First-principles data

Measurements on ZrCl2 (R3m) find a volume of 21.33 Å³/atom (diffraction). r²SCAN+rVV10 predicts that ZrCl2 (P-1) has a volume of 24 Å³/atom. DFT (r2SCAN) gives ZrMnPd2 (Fm-3m) a volume of 17 Å³/atom. As measured, LaSCl (Pbcm) has a volume of 28.01 Å³/atom (diffraction). DFT (r2SCAN) predicts that LaSCl (lanthanum sulfochloride) (P2<sub>1</sub>/c) has a volume of 29 Å³/atom. r²SCAN+rVV10 predicts that CsCaCl<sub>3</sub> (caesium calcium chloride) (R-3m) has a volume of 32 Å³/atom.